LaPtCu2 (space group #160)
functional: PET-OMat-S (machine-learned potential)
volume: 19.7 Å³/atom

zinc-blende InP (space group #216)
functional: GFN1-xTB (tight binding)
volume: 26.7 Å³/atom
experimental value: volume 25.27 Å³/atom (diffraction)

In7P5Sb2 (space group R3m)
functional: PET-MAD-S 1.6 (machine-learned potential)
volume: 28.1 Å³/atom

ordered Ba0.5Sr0.5ZrO3 (space group #146)
functional: r2SCAN+D3(BJ)
mean electronic relative permittivity: 3.860
long-wavelength refractive index (mean over directions): 1.965
birefringence (extraordinary less ordinary index): -0.101

Mo3CuAl4 (space group #123)
functional: PET-OMAD-S (machine-learned potential)
elastic constant C44: 84.01 GPa
Poisson's ratio (Hill average): 0.384

CaCo2BP (space group #107)
functional: r2SCAN meta-GGA
resistivity at 300 K: 16.9 μΩ cm

Ga2Si2O7 (space group #12)
functional: HSE06+BSE
refractive index at 589 nm with excitons: 1.874

ordered W0.25Mo0.75 (space group #71)
functional: EAM (force field)
volume: 15.8 Å³/atom